{"compound": "CoIBr", "space_group": "Cc", "method": "r2SCAN+U", "net spin moment [μ_B/atom]": 0.0}
{"compound": "Ni9N", "space_group": "R3, rhombohedral", "method": "r²SCAN", "remark": "the magnetic order is undecided", "max. atomic moment [Bohr magnetons]": 0.84, "saturation magnetisation μ_0M_s [T]": 0.38, "unsigned degree of spin polarisation at E_F [%]": 44, "min(E_non-FM) − E_FM [meV per magnetic atom]": 0.0}
{"compound": "(0001)-oriented Nb3TiTe6 surface", "space_group": "P6_322, hexagonal", "method": "r2SCAN+rVV10", "γ_surf [J m⁻²]": 0.8}
{"compound": "Sc2YGe", "space_group": "Cmcm, orthorhombic", "method": "r²SCAN", "max. atomic moment [Bohr magnetons]": 0.35, "saturation magnetisation μ_0M_s [T]": 0.00, "unsigned degree of spin polarisation at E_F [%]": 0.00, "min(E_non-FM) − E_FM [meV per magnetic atom]": -31}
{"compound": "TaFeSr2O6", "space_group": "P2_1/c, monoclinic", "method": "r2SCAN+U", "max. atomic moment [Bohr magnetons]": 4.03, "saturation magnetisation μ_0M_s [T]": 0.00, "min(E_non-FM) − E_FM [meV per magnetic atom]": -23}
{"compound": "SnRuSi2As5", "space_group": "Pca2_1, orthorhombic", "method": "r2SCAN+rVV10", "volume per atom [Å³ per atom]": 20}
{"compound": "VCeSe3", "space_group": "Cmcm, orthorhombic", "method": "r²SCAN", "volume per atom [Å³ per atom]": 23}
{"compound": "C3Sb5As", "space_group": "P-3, trigonal", "method": "r2SCAN+rVV10", "formation energy from the elements [eV per atom]": 0.0}
{"compound": "Sn2NiTe3", "space_group": "P2_1/m, monoclinic", "method": "r2SCAN+rVV10", "formation energy from the elements [eV per atom]": -0.2}
{"compound": "Cu2MgGeTe4", "space_group": "I-42m", "method": "HSE", "calculated electronic band gap [eV]": 0.9}
{"compound": "Cu2Zn3S4", "space_group": "Cm", "method": "r2SCAN+rVV10", "volume per atom [Å³ per atom]": 18}
{"compound": "FeS", "space_group": "P4/nmm, tetragonal", "method": "GGA-PBEsol", "net spin moment [μ_B/atom]": 0.0}
{"compound": "BiCa2SrN3", "space_group": "C2/m, monoclinic", "method": "r²SCAN", "volume per atom [Å³ per atom]": 22}
{"compound": "GeO2", "space_group": "I4_1/amd, tetragonal", "method": "r²SCAN", "shear modulus G [GPa]": 100, "Young modulus [GPa]": 257, "measured": "GeO2 (amorphous): Young's modulus 43 GPa; GeO2 (amorphous, vitreous): shear modulus 18.1 GPa (298 K)"}
{"compound": "GaCr2Hf3N", "space_group": "Fd-3m, cubic", "method": "r²SCAN", "incompressibility [GPa]": 146}
{"compound": "BiHgCs", "space_group": "Cmcm, orthorhombic", "method": "r²SCAN", "net spin moment [μ_B/atom]": 0.0}
{"compound": "TaWMn4AlSn", "space_group": "R3m", "method": "r2SCAN+rVV10", "formation energy from the elements [eV per atom]": -0.1}
{"compound": "Os4ULu", "space_group": "F-43m, cubic", "method": "r²SCAN", "ρ [g/cm3]": 18.44, "decomposition energy ΔE_d (compound minus competing phases) [meV atom⁻¹]": 76, "cohesive energy [eV per atom]": 7.26, "electronic density of states at the Fermi level N(E_F) [per eV per atom]": 0.92}
{"compound": "Au4NiS3", "space_group": "Pm, monoclinic", "method": "r2SCAN+rVV10", "ρ [g/cm3]": 10.75, "decomposition energy ΔE_d (compound minus competing phases) [meV atom⁻¹]": 43, "cohesive energy [eV per atom]": 3.83, "electronic density of states at the Fermi level N(E_F) [per eV per atom]": 0.17}
{"compound": "Bi2RuO5", "space_group": "Pnma", "method": "r2SCAN+rVV10", "net spin moment [μ_B/atom]": 0.0}
{"compound": "ordered PbHf0.5Ti0.5O3", "space_group": "I4mm, tetragonal", "method": "r2SCAN+rVV10", "net spin moment [μ_B/atom]": 0.0}
{"compound": "Zn3Mn2Sb4", "space_group": "Pm, monoclinic", "method": "r2SCAN+rVV10", "volume per atom [Å³ per atom]": 22}
{"compound": "MoBiO3", "space_group": "P-1, triclinic", "method": "r2SCAN+rVV10", "ρ [g/cm3]": 8.90, "decomposition energy ΔE_d (compound minus competing phases) [meV atom⁻¹]": 162, "cohesive energy [eV per atom]": 5.04}
{"compound": "Re2WScC3", "space_group": "P3m1, trigonal", "method": "r²SCAN", "ρ [g/cm3]": 13.48, "decomposition energy ΔE_d (compound minus competing phases) [meV atom⁻¹]": 80, "cohesive energy [eV per atom]": 7.32, "electronic density of states at the Fermi level N(E_F) [per eV per atom]": 0.19}
{"compound": "TiYO3", "space_group": "P-1, triclinic", "method": "r2SCAN+U", "net spin moment [μ_B/atom]": 0.0, "measured": "TiYO3 (orthorhombic GdFeO3-type perovskite, Pnma): saturation moment per atom 0.16 μB (single crystal, magnetometry)"}
{"compound": "Bi2InTe3", "space_group": "P3m1", "method": "r2SCAN+rVV10", "ρ [g/cm3]": 7.32, "decomposition energy ΔE_d (compound minus competing phases) [meV atom⁻¹]": 18, "cohesive energy [eV per atom]": 2.82, "electronic density of states at the Fermi level N(E_F) [per eV per atom]": 0.20}
{"compound": "Fe2YGe2", "space_group": "I4/mmm, tetragonal", "system": "double counting: fixed, bands: r2scan, kelvin: 600", "method": "r2SCAN+DMFT at 600 K with a fixed double counting", "minimum of the magnetic-ion character at the VBM and at the CBM (DMFT, 0 if gapless or if the gap is set by a wide band) [%]": 0.00}
{"compound": "BiB4N4", "space_group": "R-3m, rhombohedral", "method": "vdW-DF3-opt2", "ρ [g/cm3]": 4.03, "decomposition energy ΔE_d (compound minus competing phases) [meV atom⁻¹]": 73, "electronic density of states at the Fermi level N(E_F) [per eV per atom]": 0.05}
{"compound": "Ni9Ge", "space_group": "Cmmm", "method": "r²SCAN", "remark": "the magnetic order is undecided", "max. atomic moment [Bohr magnetons]": 0.85, "saturation magnetisation μ_0M_s [T]": 0.57, "unsigned degree of spin polarisation at E_F [%]": 66, "min(E_non-FM) − E_FM [meV per magnetic atom]": 4}
{"compound": "IrMn4Si3N8", "space_group": "P-4, tetragonal", "method": "r²SCAN", "formation energy from the elements [eV per atom]": -0.7}
{"compound": "AgCs2Sb", "space_group": "Cmcm, orthorhombic", "method": "the RPA on the volume (on r2SCAN's orbitals)", "V_0 (RPA) [Å³ per atom]": 40.84}
{"compound": "ZnTaN2", "space_group": "Pna21", "method": "the learned potential PET-MAD, at its own relaxed structure and not DFT's", "mean atomic volume of the MLFF-optimized structure [Å³ per atom]": 12.74, "E_f (MLIP energies, MLIP-relaxed geometries) [eV per atom]": -0.664, "formation energy with respect to competing phases, with relaxations and energies from the same ML interatomic potential [meV atom⁻¹]": 233}